Computed values

In$_{3}$P$_{2}$As (P3m1), -1% biaxial strain in the (0001) plane by PBEsol+D3(BJ) (remark: doubtful: the gap is so narrow that the bands may be crossed or inverted) -> calculated band gap E$_{g}$ 0.1 eV
IrCoAl$_{2}$ (P4/mmm), +2.4% uniaxial strain along [100] by DFT-PBEsol -> V/N 12 Å³/atom
TiAu$_{2}$ (I4/mmm), on the lattice of ScAu2 by DFT-PBEsol -> near-Fermi-level density of states (DOS, window half-width ≈ 0.2 eV) 0.640 states/eV per atom, average v$_{F}$ 2.178 10⁵ m/s, spin polarization around the Fermi energy 41.26 %, largest on-site spin moment 0.291 μ_B
W2Mo2S7Se (Pm), -2.4% biaxial strain in the (001) plane by HSE06@PBE -> calculated band gap E$_{g}$ 1.5 eV
Hf3N2 (R3m), -0.75% biaxial strain in the (0001) plane by DFT-PBEsol -> near-Fermi-level density of states (DOS, window half-width ≈ 0.2 eV) 0.564 states/eV per atom, E$_{strain}$ 1.812 meV per atom, mean in-plane stress σ$_{∥}$ (positive = tensile) -3.115 GPa
ordered W$_{0.5}$Mo$_{0.5}$Se$_{2}$ (P$\bar{6}$m2) by rev-vdW-DF2 -> V/N 21 Å³/atom
NaVS$_{2}$ (C2/m), +4.5% biaxial strain in the (001) plane, other dimensions held by DFT-r2SCAN (remark: doubtful: the cells may be in different spin or electronic states, so their differences needn't come from the stated change) -> near-Fermi-level density of states (DOS, window half-width ≈ 0.4 eV) 0.447 states/eV per atom, largest on-site spin moment 1.812 μ_B
2H-SnS$_{2}$ by DFT (LDA) (remark: doubtful: it includes the strain energy of another functional's geometry) -> relative energy E$_{rel}$ (reference: Fd$\bar{3}$m structure) -5.85 meV per atom
L12 LuAl$_{3}$, +2% biaxial strain in the (001) plane by WC (remark: doubtful) -> average v$_{F}$ 6.942 10⁵ m/s
Sn2STe (Cm), -3% uniaxial strain along [100] by DFT-PBEsol -> V/N 27 Å³/atom
SrZnF$_{4}$ (Cmc2$_{1}$) by HSE06@PBE -> calculated band gap E$_{g}$ 6.9 eV
C (Fd-3m) by AM05 -> V/N 6 Å³/atom; vs observed: volume = 5.67 Å³/atom (313 K, diffraction)
TiNb2CN2 (P3m1) by SCAN (remark: doubtful: it includes the strain energy of another functional's geometry) -> formation enthalpy -1.2 eV/atom
Rb$_{6}$Mn$_{2}$O$_{7}$ (P2$_{1}$/c) by PBE+U -> lattice parameter a 6.965 angstrom, unit-cell edge length b 9.536 angstrom, unit-cell parameter c 11.69 angstrom, β (conventional cell) 123.9 deg
ZnGeN$_{2}$ (R3m) by PBE+D3 (remark: without LO-TO splitting) -> highest phonon wavenumber at q = 0 (without LO–TO splitting) 735 cm-1; vs observed: ZnGeN2 (Pna21): highest zone-centre phonon = 785.9 cm⁻¹ (single crystal, polarized micro-Raman)
HfSi$_{4}$C$_{5}$ (R3m) by TPSS (remark: doubtful) -> hole effective mass (harmonic mean over directions) 1.375 m_0